DFT results

Compound; Symmetry; Case; Functional; Remark; Result; measured
K2Te3; No. 36; -; DD-RSH-CAM with spin-orbit coupling; -; theoretical DD-RSH-CAM E_g(min. direct) − E_g(fundamental) 0.01 eV; -
Nb3TeI7; P3m1; -; r²SCAN+rVV10; -; bulk modulus B 28 GPa; -
Pt7Cu5; C2/m; (131) surface; r²SCAN+rVV10; -; work function 5.45 eV; -
C15 ZrZn2; No. 227; -; DFT (r2SCAN); -; "G 73 GPa; Young's modulus E 180 GPa"; -
V6NiGe; No. 200; -; DFT (r2SCAN); -; ΔE_f -0.24 eV/atom; -
CuCdSeI; No. 33; -; DFT (r2SCAN); -; ε_elec from r2SCAN 6.79; -
La3Rh7Pd2(10-11) slab; No. 166; -; DFT (r2SCAN); -; E_surf 1.64 J/m^2; -
Ag2MgGeSe4; No. 7; -; r²SCANh; -; "theoretical minimum direct band gap 1.77 eV; theoretical band gap in the presence of spin-orbit coupling 1.70 eV; mass density 5.06 g/cm^3; ΔE vs. competing phases 5 meV/atom"; -
cubic CaZrF6; -; -; an optimally tuned hybrid with spin-orbit coupling; -; theoretical band-gap energy 13.02 eV; -
MgZr2N; No. 166; -; DFT (r2SCAN); -; "ratio of the second-largest to the largest principal plasma energy 1; solar absorptance of a flat surface 46 %; T_vis (daylight, 10 nm thick film) 25 %; −ε′/ε″ (633 nm) 0.00; optical reflectivity at a wavelength of 633 nm 56 %; polarization contrast in reflectance at 633 nm 2 points"; -
γ-Mg2GeO4; -; -; DFT (r2SCAN); -; "strongest IR peak position 404 cm^-1; integrated molar absorption coefficient of the strongest IR line 2412 km/mol per formula unit; total IR intensity per unit volume 60.87 km/mol per Å³; strongest IR peak intensity normalized to the sum of all IR intensities 57 %; frequency of the highest optical mode at q = 0 neglecting LO–TO splitting 771 cm^-1"; highest zone-centre phonon = 777 cm⁻¹ (powder, Raman)
CdSnAsP(001) slab; No. 24; another cut of the same face; DFT (r2SCAN); may be polar; E_surf 0.98 J/m^2; -
ordered TiSb0.5P0.5; No. 194; -; DFT (r2SCAN); -; "⟨ε_2^inter⟩ (λ = 800–2500 nm) 35.3; average C_abs/V of a small sphere in water (λ = 700–1350 nm) 5.6 μm² per μm³; average C_abs/V of a small sphere in water (λ = 400–700 nm) 11.7 μm² per μm³"; -
IrBi3; No. 62; -; r²SCAN+D4; -; ΔE_f 0.02 eV/atom; -
Sc2MoO6; P42/mnm; -; hybrid DFT (HSE06); -; V/N 11.6 Å³/atom; -
Ce4ZrO10; R-3m; -; r²SCAN+rVV10; -; bulk modulus B 206 GPa; -